Simulation summary

When DyFe3B2 [P6/mmm] is calculated with PET-OMat-S (machine-learned potential), the B0 is 179 GPa.
When B20 AlPt [P2₁3] (+1% [110] uniaxial strain) is calculated with r²SCAN, the average DOS within approximately ±0.2 eV of the Fermi level is 0.193 states/eV per atom, the strain energy is 0.986 meV atom⁻¹ and the uniaxial stress (tension positive) is 2.130 GPa.
When PdMoTiHf [P4mm] ((001) in-plane biaxial strain of +1.2%) is calculated with PBEsol+DMFT, the maximum dynamically screened moment of a d shell in the paramagnetic state is 0.105 Bohr magnetons, the maximum instantaneous local moment of a d shell is 1.737 Bohr magnetons and the quasiparticle mass renormalisation is 1.109.
When CdPb₄S₃Se₂ [I4/mmm] is calculated with r²SCAN, the volume per atom is 27.0 Å^3/atom.
When HfTe2 [P63mc] (-0.8% biaxial strain in the (0001) plane) is calculated with r2SCAN+D3(BJ), the average DOS within approximately ±0.2 eV of the Fermi level is 0.213 states/eV per atom, the strain energy is 1.254 meV atom⁻¹ and the direction-averaged in-plane stress σip (positive for tension) is -0.759 GPa.
We ran HSE06 on CdK₂SiTe₄ [I4̄2m] ((110) plane strained biaxially by +3%, remaining dimensions unchanged) and found that its mean NN distance is 2.869 Å, its shortest Cd–neighbor distance in the first coordination shell is 2.906 Å and its maximum first-shell bond length around cadmium is 2.913 Å.
We ran HSE06+D3 on C14H4Se12 [P21] and found that its crystallographic density Dx is 3.272 g/cc, its mean NN distance is 1.490 Å, its lattice parameter along the a axis is 6.709 Å, its b is 18.54 Å, its c-axis length is 9.667 Å and its interaxial angle β in the conventional cell is 109.1 deg.
When Zn₂HgPbSe₄ [P3m1] is calculated with HSE06, the crystallographic density Dx is 6.277 g/cc, the mean NN distance is 2.597 Å, the lattice parameter along the a axis is 4.185 Å, the c-axis length is 14.90 Å and the mean distance between the mercury site and the 4 closest atoms is 2.634 Å.
As measured, Zn3As2 (Pn-3m) has a volume of 19.61 Å³/atom (diffraction). We ran r²SCAN on trizinc diarsenide [P3̄m1] and found that its volume per atom is 18.3 Å^3/atom.
When Al₄CuRu₃ [P2/m] is calculated with MACE-MPA-0 (machine-learned potential) (remark: without LO-TO splitting), the top zone-centre optical mode is 336 cm^-1.
We ran GGA-PBEsol on BiCuO₂ [P2₁/m] ((001) in-plane biaxial strain of -1.5%) and found that its lattice parameter along the a axis is 5.943 Å, its b is 3.531 Å, its c-axis length is 6.612 Å, its crystallographic density Dx is 8.046 g/cc, its mean NN distance is 1.909 Å and its shortest Bi–neighbor distance in the first coordination shell is 2.189 Å.
When MgTaBi [P4/nmm] is calculated with PET-OMat-S (machine-learned potential), the lowest Γ-point phonon frequency excluding acoustic modes (imaginary reported as negative) is 53.22 cm^-1.
We ran MGGAC on PbSr₂B₃P₃O₁₅ [C2] (+1% [100] uniaxial strain) and found that its calculated smallest direct gap is 6.047 eV.
We ran rev-vdW-DF2 on CrW₃O₁₂ [Cm] (under 10 GPa pressure) (remark: doubtful) and found that its average electron effective mass is 1.28 m0.
We ran r²SCAN on CdHgSeTe [R3m] (at the lattice parameters of HgZnSeTe) (remark: without LO-TO splitting) and found that its top zone-centre optical mode is 207 cm^-1.
When Nb₃B₂ [P4/mbm] (uniaxially strained by +3% along [110], zero transverse strain) is calculated with r²SCAN, the average DOS within approximately ±0.2 eV of the Fermi level is 0.260 states/eV per atom, the strain energy is 15.48 meV atom⁻¹ and the uniaxial stress (tension positive) is 12.79 GPa.